Task: estimate the optB86b-vdW result for SnO (space group P6_3cm).
Answer: cell volume per atom 20.0 Å^3/atom
Measurements on SnO (P4/nmm) find a volume of 17.48 Å³/atom (diffraction).

Q: What does r2SCAN give for Nb2NaO4 (space group Pmm2)?
A: The cell volume per atom is 12.7 Å^3/atom.